Calculated properties

1. KCuBrI in R3m, at 1.5 GPa: PBE mean electron effective mass 0.24 m_e
2. tetragonal ZnPtTaHf in P4mm: PET-MAD-S 1.6 (machine-learned potential) (remark: without LO-TO splitting) highest zone-center phonon frequency 185 cm-1
3. delafossite TaAgN2 in R-3m: MACE-MPA-0+D3(BJ) (machine-learned potential) shear modulus (Hill average) 67.04 GPa, Young's modulus (Hill average) 178.3 GPa, elastic constant C11 322.2 GPa, elastic constant C12 122.8 GPa, elastic constant C13 92.99 GPa, elastic constant C33 315.0 GPa
4. trigonal Au3CsSe2 in P-3m1: HSE06@PBE theoretical smallest direct gap 3.105 eV
5. rhombohedral InSbTe3 in R3m: PBE+D3(BJ) Drude plasma energy (mean over directions) 1.502 eV, Drude plasma energy (along c) 1.551 eV, resistivity times mean free path, ρλ (mean over directions) 101.1 10⁻¹⁶ Ω m², resistivity times mean free path, ρλ (in the basal plane) 102.2 10⁻¹⁶ Ω m², resistivity times mean free path, ρλ (along c) 98.84 10⁻¹⁶ Ω m²
6. CuAu-ordered Ga2SbAs: PBE0 theoretical smallest direct gap 1.307 eV; vs measured: GaAs0.5Sb0.5 (alloy, F-43m): band gap 0.81 eV
7. CdCl2, sheet: SCAN theoretical band gap 4.61 eV
8. trigonal Al6P5N in P31m: PET-OMAD-S (machine-learned potential) volume 18.3 Å³/atom
9. orthorhombic TaTiSiGe in Pmm2, -1% [010] uniaxial strain: LDA density of states within about 0.2 eV of the Fermi level 0.532 states/eV per atom
10. CaRuO3 in Cmcm: SevenNet-0 (machine-learned potential) shear modulus (Hill average) 54.45 GPa, Young's modulus (Hill average) 145.0 GPa, Poisson's ratio (Hill average) 0.331, longitudinal speed of sound in a polycrystal 6.288 km/s, transverse speed of sound in a polycrystal 3.159 km/s, elastic Debye temperature 467.1 K; vs measured: Debye temperature 607 K (polycrystal, calorimetric, low-temperature heat capacity)
11. orthorhombic ZnSiO3 in Ibam, +1.5% [100] uniaxial strain: HSE06@PBE theoretical band gap 5.44 eV
12. trigonal Mo2S2SeTe in P3m1: rev-vdW-DF2 theoretical smallest direct gap 1.200 eV
13. trigonal SrSiSb2 in P3m1: MACE-MPA-0 (machine-learned potential) (remark: doubtful: it relaxed to a cell whose proportions differ from the given one's by over 8%) elastic constant C11 17.89 GPa, elastic constant C12 17.92 GPa, elastic constant C13 23.90 GPa, elastic constant C33 66.48 GPa, elastic constant C44 -42.75 GPa
14. ThPd2H2 in P6/mmm: r2SCAN volume 13.6 Å³/atom
15. monoclinic CrBr2 in C2/m, under 1.5 GPa: LDA (remark: not the ground state; doubtful: it relaxed to a cell whose proportions differ from the given one's by over 8%) lowest optical phonon at the zone centre (negative if imaginary) 83.04 cm⁻¹
16. cubic RbGeBr3 in Pm-3m: r2SCAN hole mass (harmonic mean over directions) 0.049 m_e
17. trigonal RuMoN2 in P3m1, under 10 GPa: CHGNet 0.3.0 (machine-learned potential) (remark: doubtful: it relaxed to a cell whose proportions differ from the given one's by over 8%) volume 10.4 Å³/atom
18. Be5Fe2Al4 in C2/m, +2.4% biaxial strain in the (001) plane: PBE longest distance from Al to its first shell of neighbours 3.010 Å, strain normal to the (001) plane -1.056 %
19. orthorhombic CrTaHfN3 in Imm2, keeping the HfTaNbN3 lattice: PBEsol net magnetic moment 0.28 μB/atom
20. ScGaZnO4 in R3m, on the lattice of InGaZnO4: r2SCAN hole mass (harmonic mean over directions) 1.366 m_e
21. tetragonal ZnMg3Cd4Te8 in I-4m2: mBJ mean electron effective mass 0.19 m_e
22. Li3Cd in Fm-3m, on the lattice of Li3Pt: PET-MAD-S 1.6 (machine-learned potential) lowest optical phonon at the zone centre (negative if imaginary) 276.3 cm⁻¹
23. Ba3LaTaAl3O12 in Amm2: vdW-DF-C09 formation energy -3.41 eV/atom
24. Cs2Ag2TiSe4 in P42/mcm, on the lattice of Cs2Ag2TiS4: PBEsol theoretical smallest direct gap 1.516 eV